Simulation summary

| Compound | Space group | Case | Functional | Remark | Result | experiment |
|---|---|---|---|---|---|---|
| GdCo2IrB2 | Cmmm | - | r²SCAN | - | modulus of rigidity 134.3 GPa; E 335 GPa | - |
| Sr2SiSe4 | P2_1/m | - | HSE06, on r²SCAN's cells | - | HSE06 bandgap deformation potential dE_g/dlnV 0.00 eV; HSE06 bandgap pressure coefficient dE_g/dP -0.1 meV per GPa | - |
| Li2SrGeO4 | I-42m | - | GGA-PBE | - | E_form -2.23 eV/atom | - |
| CsPH2 | P2_1 | - | G0W0 from r²SCAN | - | offset of the lowest direct bandgap above the fundamental bandgap in one-shot GW before excitonic corrections 0.13 eV | - |
| SrRuZnP2 | P4/nmm | - | r²SCAN | - | modulus of rigidity 30 GPa; E 79 GPa | - |
| ThNH | Pnma | - | r²SCANh | - | calculated bandgap energy 3.17 eV | - |
| SrMn4Bi5 | P-6m2 | - | r²SCAN | the magnetic order is undecided | total magnetic moment per atom 1.53 μB per atom | - |
| Mg2PoTe | Pbam | - | HSE | - | calculated direct band gap 2.54 eV | - |
| Sc2V3Si4 | P2_1/c | - | r²SCAN | - | V/N 14.8 Å3/atom | - |
| RhGeS | P2_1/c | - | r²SCAN | - | bulk modulus B 144 GPa | - |
| Na2MgCl4 | Pbam | - | GGA-PBE | - | total magnetic moment per atom 0.00 μB per atom | - |
| Cs2LiAcCl6 | Fm-3m | - | r²SCAN+rVV10 | - | density 3.79 g/cm³; energy above the lowest-energy combination of other phases 44 meV/atom; cohesive energy per atom 4.01 eV/atom | - |
| K3TmO3 | C2/m | - | r²SCAN | - | V/N 20.9 Å3/atom | - |
| SrPdAs | P6_3/mmc | - | r²SCAN | - | modulus of rigidity 31 GPa; E 81 GPa | - |
| LiScGe2O6 | R3 | - | r²SCAN | - | E_form -2.33 eV/atom | - |
| SrSeO3 | Pnma | - | r²SCAN | - | V/N 15.3 Å3/atom | SrSeO3 (P21/m): volume 15.29 Å³/atom (295 K, diffraction) |
| In2TiOBr4 | P4mm | - | r²SCAN | - | density 4.37 g/cm³; energy above the lowest-energy combination of other phases 63 meV/atom; cohesive energy per atom 3.60 eV/atom | - |
| SrMgMnBi2 | P-3m1 | - | r²SCAN | - | total magnetic moment per atom 0.00 μB per atom | - |
| As2TeSe2 | Cmc21 | start: r²SCAN | G0W0 from r²SCAN | - | minimum direct gap from r²SCAN-based G₀W₀ 1.97 eV; ΔE_g (direct minus fundamental, G0W0 from r²SCAN) 0.11 eV | - |
| EuPdSn | Pnma | - | r²SCAN | - | E_form -0.86 eV/atom | - |
| K2ReI2Cl4 | I4/m | - | r²SCAN+rVV10 | - | E_form -1.34 eV/atom | - |
| LaPt3Ge2 | P6/mmm | - | r²SCAN | - | E_form -0.75 eV/atom | - |
| Cs3NiO2(O2)2 | P-1 | - | r²SCAN+U | - | V/N 23.2 Å3/atom | - |
| Chevrel-phase TlMo6Se8 | - | - | r²SCAN | - | E_form -0.60 eV/atom | - |
| B-type Nd2O3 | C2/m | - | GGA-PBEsol | 4f moments left out | total magnetic moment per atom 0.00 μB per atom | - |
| RbAu2Br7 | P1 | - | r²SCAN+rVV10 | - | total magnetic moment per atom 0.00 μB per atom | - |
| Ruddlesden-Popper Ba2SnO4 | I4/mmm | - | GGA-PBE | - | calculated bandgap energy 2.56 eV | - |
| LaNbSe2Br5 | F222 | - | r²SCAN+D4 | - | E_form -1.46 eV/atom | - |
| Zn(N3)2 | C2 | - | r²SCAN | - | density 2.52 g/cm³; energy above the lowest-energy combination of other phases 415 meV/atom; cohesive energy per atom 3.92 eV/atom | - |
| KCuFeSe2 | I-4m2 | - | r²SCAN | - | total magnetic moment per atom 0.00 μB per atom | - |
| CsBi | P2_1/c | - | HSE | - | calculated bandgap energy 0.79 eV | - |
| YOs2B2 | Fddd | - | r²SCAN | - | total magnetic moment per atom 0.00 μB per atom | - |